Within RPBE, alpha-GeTe (space group #160) (at 6 GPa) is found to have a calculated smallest direct gap of 0.283 eV.

CdMg3O6Zn2 (space group #6) (-0.8% uniaxial strain along [010]) was studied in HSE06@PBE, where its calculated smallest direct gap equals 2.776 eV.

LuO3Sc (space group #156) (-2% uniaxial strain along [1-100]) was studied in DFT-LDA, where its calculated smallest direct gap equals 3.868 eV.

Within GLLB-SC, HgZnS2 (space group Cm) (-0.8% biaxial strain in the (001) plane) is found to have a calculated smallest direct gap of 1.346 eV.

PdS4Zr (space group #10) was studied in B3LYP, where its calculated smallest direct gap equals 1.700 eV.

CuOScSe (space group #25) (on the lattice of ScCuOTe) was studied in r2SCAN meta-GGA, where its calculated smallest direct gap equals 0.745 eV.

Within GW (G₀W₀@PBEsol), GaN4Sc2Y (space group #99) (on the lattice of YSc2InN4) is found to have a calculated smallest direct gap of 0.708 eV.

Within HSE06@PBE, CdLiO4P (space group #82) (-1.6% biaxial strain in the (110) plane) is found to have a calculated smallest direct gap of 5.468 eV.

When GeMgN2 (Pna21) is measured, the band gap is 4.28 eV (film, optical transmittance). GeMgN2 (space group #156) was studied in HSEsol, where its calculated smallest direct gap equals 1.225 eV.

GeO4Ti (space group #65) was studied in DFT (PBE), where its calculated smallest direct gap equals 1.234 eV.

Within DFT-LDA, RuAl2 (space group Fddd) (-1% uniaxial strain along [100]) (remark: doubtful: the gap is so narrow that the bands may be crossed or inverted) is found to have a calculated smallest direct gap of 1.218 eV.

Within vdW-DF-C09, Mg3O4Zn (space group #12) is found to have a calculated smallest direct gap of 3.653 eV.

Experimentally, unstrained SeSr (NaCl structure, Fm-3m) has a smallest direct gap of 4.47 eV (2 K, at X). rock-salt SeSr (+2% biaxial strain in the (001) plane) was studied in WC, where its calculated smallest direct gap equals 2.676 eV.

Sn3SSeTe (space group P3m1) (on the lattice of Pb3SSeTe) was studied in HSE06@PBE, where its calculated smallest direct gap equals 0.261 eV.

Within DFT (PBE), a 2D sheet of InSe (+1.5% biaxial strain in its plane) is found to have a calculated smallest direct gap of 1.200 eV.

Within revPBE, HfO6SnSr2 (space group #123) (at 12 GPa) is found to have a calculated smallest direct gap of 4.760 eV.

In the lab, O2Zr (tetragonal, P42/nmc) shows a smallest direct gap of 5.87 eV (film, nanostructure, 5 nm layers in Al2O3 nanolaminate, Al2O3 absorption subtracted, optical transmission and reflection). Within HSE06@PBE, t-O2Zr (+1.5% biaxial strain in the (110) plane, other dimensions held) is found to have a calculated smallest direct gap of 6.073 eV.

Experimentally, BaSrTi2O6 (alloy, Pm-3m) has a smallest direct gap of 3.96 eV (film, optical transmittance). BaSrTi2O6 (space group Fm-3m) (+2.4% biaxial strain in the (110) plane) was studied in BLYP, where its calculated smallest direct gap equals 1.703 eV.

Within HSEsol, a sheet of ZrSe2 is found to have a calculated smallest direct gap of 1.887 eV.

tetragonal PbTiO3 (space group P4mm) (+1.2% uniaxial strain along [100]) was studied in GW (G₀W₀@PBE), where its calculated smallest direct gap equals 4.412 eV.

O4SiSn (space group #65) was studied in PBEsol0, where its calculated smallest direct gap equals 4.759 eV.

AsAuK5P (space group #186) was studied in HSE06@PBE, where its calculated smallest direct gap equals 1.357 eV.

spinel MgO4Rh2 (space group #227) was studied in r2SCAN meta-GGA, where its calculated smallest direct gap equals 1.573 eV.

As measured, Ga0.75In0.25Sb (alloy, F-43m) has a band gap of 0.5 eV (polycrystal, 300 K, electrical and optical). InGa3Sb4 (space group R3m) was studied in HSEsol, where its calculated smallest direct gap equals 0.540 eV.